{"compound": "GaAlAs2", "space_group": "Pmc21", "method": "PET-OMAD-S (machine-learned potential)", "formation energy [eV/atom]": -0.4}
{"compound": "rhombohedral IrCo3Si4", "space_group": "R3, rhombohedral", "system": "Sb at the Si position (next to 6 Co, 1 Ir and 6 Si), substitution level 1/16", "method": "DFT (r2SCAN)", "remark": "doubtful: it includes the strain energy of another functional's geometry", "substitution energy [eV]": 2.5}
{"compound": "orthorhombic SiO2", "space_group": "Pna2_1, orthorhombic", "method": "non-SCC DFTB (tight binding)", "cell volume per atom [A^3/atom]": 14, "measured": "SiO2 (P3221): volume = 12.55 Å³/atom (diffraction)"}
{"compound": "MgTa2O6", "space_group": "P42/mnm", "method": "PBE0@PBE", "calculated direct band gap [eV]": 5.501, "measured": "band gap = 4.28 eV (absorption edge in optical transmission)"}
{"compound": "(100)-oriented tetragonal NbTiO4 surface", "space_group": "I-4m2, tetragonal", "system": "7.9-Å-thick slab", "method": "DFT-PBE", "surface formation energy [J/m^2]": 0.5}
{"compound": "hexagonal VGaC2", "space_group": "P6_3mc, hexagonal", "method": "DFT-PBEsol", "remark": "without LO-TO splitting", "ω_max(Γ) [1/cm]": 834}
{"compound": "(001)-oriented monoclinic Al2Ga2SiO8 surface", "space_group": "C2/m, monoclinic", "system": "14.9-Å-thick slab", "method": "PBE0", "calculated direct band gap [eV]": 4.189}
{"compound": "monoclinic MoCrTi4N6", "space_group": "C2/m, monoclinic", "method": "DFT-PBEsol", "density ρ [g/cm3]": 6.343, "mean NN distance [angstrom]": 2.069, "lattice constant a [angstrom]": 5.143, "b [angstrom]": 8.912, "c-axis length [angstrom]": 5.138, "interaxial angle β in the conventional cell [deg]": 109.7}
{"compound": "orthorhombic SnGeO4", "space_group": "Cmmm, orthorhombic", "method": "PBE0@PBE", "calculated widest band gap in the vicinity of the Fermi level [eV]": 3.507, "calculated energy of the lowest unoccupied state relative to the highest occupied state [eV]": 3.507}
{"compound": "(010)-oriented monoclinic Si2GeN4 surface", "space_group": "P2_1/m, monoclinic", "system": "4.4-Å-thick slab", "method": "DFT-PBEsol", "surface formation energy [J/m^2]": 2.7}
{"compound": "monoclinic B6N3As2P", "space_group": "Cm, monoclinic", "method": "optB88-vdW", "remark": "doubtful: it includes the strain energy of another functional's geometry", "E_mix (ref. B2NP and B2NAs, both Cm) [meV per atom]": -7.157}
{"compound": "(10-10)-oriented wurtzite AlP surface", "system": "6.7-Å-thick slab", "method": "DFT-PBEsol", "ionization energy [eV]": 5.8}
{"compound": "(11-20)-oriented rhombohedral ZnMg3O4 surface", "space_group": "R-3m, rhombohedral", "system": "6.0-Å-thick slab", "method": "PET-OMat-S (machine-learned potential)", "surface formation energy [J/m^2]": 1.9}
{"compound": "(110)-oriented tetragonal Li3Cl2I surface", "space_group": "I4/mmm, tetragonal", "system": "13.7-Å-thick slab", "method": "HSEsol", "calculated direct band gap [eV]": 5.873}
{"compound": "hexagonal MoWSe4", "space_group": "P-6m2, hexagonal", "system": "neutral Mo on the W site, +0.75% biaxial (0001) strain, 24-atom supercell, elemental reference states", "method": "r²SCAN+rVV10", "remark": "doubtful: it includes the strain energy of another functional's geometry", "E_form [eV]": -0.5}
{"compound": "Zr4S6TeSe", "system": "sheet", "method": "DFT-PBEsol", "EA [eV]": 5.3}